| crystal | symmetry | experiment | theory | cell volume per atom [Å³/atom] |
|---|---|---|---|---|
| HfRh | Pm-3m | volume = 16.80 Å³/atom (diffraction) | SCAN | 16.8 |